Calculated properties

Within PBE, a (110)-oriented cubic ReO3 surface (Pm-3m) is found to have an E_surf of 0.76 J m-2.
GdPt7 (Fm-3m) was studied in PBE, where its G equals 55 GPa and its Young modulus equals 151 GPa.
Within r2SCAN, MnPt15Al4 (P4/mmm) is found to have a formation energy from the elements of -0.68 eV atom⁻¹.
Cs2TeSe4 (Cmcm) was studied in r²SCAN+rVV10, where its formation energy from the elements equals -0.78 eV atom⁻¹.
Within r2SCAN, BiSb(BO3)2 (Pc) is found to have a net magnetic moment μ of 0.00 μB/atom.
Mg2FeIr5B2 (P4/mbm) was studied in r2SCAN, where its net magnetic moment μ equals 0.00 μB/atom.
Within r²SCAN+D4, (C4H8S2)(Br2) (P-1) is found to have a formation energy from the elements of -0.13 eV atom⁻¹.
Within r²SCAN+U, Rb2LiFeF6 (Fm-3m) is found to have a density of 4.19 g/cm3.
Within PBE, UB9 (R-3m) is found to have a density of 6.55 g/cm3, a decomposition energy (negative if stable) of 51 meV/atom, an atomization energy per atom of 6.52 eV atom⁻¹ and a D(EF) of 0.30 per eV per atom.
Within r2SCAN, NaBaBO3 (C2/m) is found to have a density of 4.50 g/cm3 and an atomization energy per atom of 5.71 eV atom⁻¹.
Within PBE, BeUN2 (I-42d) is found to have a formation energy from the elements of -0.80 eV atom⁻¹.
phoenicochroite (Pb2CrO5) was studied in r2SCAN, where its density equals 6.98 g/cm3, its decomposition energy (negative if stable) equals -30 meV/atom and its atomization energy per atom equals 4.59 eV atom⁻¹. Experiment gives it a density of 7.01 g/cm³ (phoenicochroite).
Within r²SCAN+U+rVV10, Rb2FeAuCl6 (C2/m) is found to have a formation energy from the elements of -1.38 eV atom⁻¹.
Within r2SCAN, CoRhPt2Sn4 (P2/m) is found to have a net magnetic moment μ of 0.00 μB/atom.
Ni3O3(OH) (C2/m) was studied in r²SCAN+U, where its maximum local magnetic moment equals 1.66 μB, its saturation magnetization equals 0.16 T and its energy change from FM to the most stable non-FM ordering equals -73.3 meV per magnetic atom.
Within r2SCAN, Mn2BeB2 (Cmmm) is found to have a maximum local magnetic moment of 2.07 μB, a saturation magnetization of 0.00 T, an absolute value of the spin polarization at EF of 0.0 % and an energy change from FM to the most stable non-FM ordering of -77 meV per magnetic atom.
Tl2HgO2 (C2/m) was studied in r²SCAN+rVV10, where its decomposition energy (negative if stable) equals 37 meV/atom.
Within PBE, KCuZrSe3 (Cmcm) is found to have a V/N of 25.0 Å³/atom.
RbScCl3 (Imma) was studied in r²SCAN+rVV10, where its V/N equals 26.3 Å³/atom.
BeMnF4 (Cmm2) was studied in r²SCAN+U+rVV10, where its maximum local magnetic moment equals 4.21 μB, its saturation magnetization equals 0.00 T and its energy change from FM to the most stable non-FM ordering equals -1 meV per magnetic atom.
Within vdW-DF-cx, CuI (P4/nmm) is found to have a V/N of 25.5 Å³/atom. When CuI (F-43m) is measured, the volume is 27.74 Å³/atom (diffraction).
Within r²SCAN+rVV10, AgTcCl6 (C2) is found to have a net magnetic moment μ of 0.25 μB/atom.
Within r2SCAN, Sc2ON (I41/amd) is found to have a formation energy from the elements of -2.76 eV atom⁻¹.
Within r2SCAN, Ta2WCAs (Cmcm) is found to have a V/N of 14.4 Å³/atom.
Within r²SCAN+D4, TaXeF7 (P1) is found to have a V/N of 18.0 Å³/atom.
CrO (P4/mbm) was studied in r²SCAN+U, where its formation energy from the elements equals -1.82 eV atom⁻¹.
Within PBE, LiBe3CrS5 (P3m1) is found to have a formation energy from the elements of -1.04 eV atom⁻¹.
CoSbO4 (F222) was studied in r²SCAN+U, where its net magnetic moment μ equals 0.00 μB/atom.
Within r²SCAN+rVV10, ScSn2NbO6 (R3) is found to have a formation energy from the elements of -2.54 eV atom⁻¹.
tetragonal Heusler Pt2MnGa was studied in PBE, where its bulk modulus K equals 180 GPa.
Within r²SCAN+rVV10, TiF4 (I4/mmm) is found to have a formation energy from the elements of -3.61 eV atom⁻¹. Experimentally, TiF4 (Pnma) has a formation enthalpy of -1649.3 kJ/mol, or -3.4188 eV/atom (298.15 K).
Within r²SCAN+D4, Y2H5Cl (R3m) is found to have a calculated ΔE (lowest direct gap − fundamental gap, free-standing 1L) of 0.90 eV, a monolayer ionization potential of 4.78 eV, a work function difference ΔΦ between the two faces of a free-standing layer of 1.04 eV, a calculated bulk-to-monolayer band-gap widening of -0.03 eV and an areal magnetization of an isolated monolayer of 0 μB per nm².